Simulation summary

crystal; space group; system; theory; remark; result; experiment
trigonal Hf4MoTa5Si6; #143; -; DFT-PBEsol; doubtful: the average over energy may be far from the value at the Fermi level itself, and can even change the other way; mean density of states in a window of roughly ±0.4 eV centred on E_F 0.662 states/eV per atom; -
TaWSe4; -; atomically thin sheet, at the lattice parameters of TaWS4; DFT-PBE; -; electron work function 5.30 eV; -
monoclinic ordered Mg0.5Zn0.5Se; #8; uniaxially strained by -1.2% along [001]; DFT-PBE; -; calculated band gap 1.82 eV; -
Li4Cr3FeO8; C2; -; DFT (r2SCAN); -; highest spin moment of any atom 4.090 Bohr magnetons; -
rhombohedral ZrTiC; #160; -; DFT (LDA); -; calculated band gap 0.00 eV; -
tetragonal ordered Ge0.25Si0.75; #115; (100) in-plane biaxial strain of +2%; Tersoff (force field); without LO-TO splitting; highest phonon wavenumber at q = 0 (without LO–TO splitting) 506 cm^-1; Ge0.25Si0.75 (diamond-type random alloy, Fd-3m): highest zone-centre phonon = 502 cm⁻¹ (film, 300 K, Raman scattering)
Pb5SiC2; P3m1; +0.75% biaxial strain in the (0001) plane; DFT (r2SCAN); -; atomic volume 23.5 Å³/atom; -
hexagonal CSi5; #187; -; DFT-PBEsol; -; formation enthalpy 0.27 eV per atom; -
orthorhombic TiRhCoAl; #47; -; DFT-PBEsol; -; formation enthalpy -0.73 eV per atom; -
orthorhombic CaMgSi; #62; uniaxially strained by +1.6% along [001]; PET-OMat-S+D3(BJ) (machine-learned potential); -; "elastic strain energy 1.427 meV atom⁻¹; σ (uniaxial, tension positive) 1.281 GPa"; -
rhombohedral Mn3SnN; #166; at 4 gigapascals; DFT (LDA); -; magnetization M 0.00 μB/atom; Mn3SnN (perovskite, Pm-3m) at ambient pressure: saturation moment per atom = 0.396 μB (ferromagnetic, per Mn atom)
CdZnSSe; Pmc21; -; DFT-PBEsol; without LO-TO splitting; highest phonon wavenumber at q = 0 (without LO–TO splitting) 283 cm^-1; -
SnGe5N8; Pm; -; DFT (r2SCAN); doubtful; hole effective mass (harmonic mean over directions) 5.060 m₀; -
monoclinic Y2GeSiO7; #8; (010) in-plane biaxial strain of +1.5%; GW (G0W0@PBE); -; calculated direct band gap 6.446 eV; -
hexagonal MnTe; #194; -; DFT-PBE; doubtful: it relaxed to a cell whose proportions differ from the given one's by over 8%; "electronic DOS g(E_F) 0.658 states/eV per atom; average Fermi velocity 4.430 10⁵ m/s; spin polarization near E_F -1.48 %; highest spin moment of any atom 3.796 Bohr magnetons"; MnTe (NiAs type, P63/mmc): ordered moment = 5 μB (for Mn)
marcasite FeS2; -; (001) in-plane biaxial strain of +1%; DFT-PBE; -; average electron effective mass 1.48 m₀; -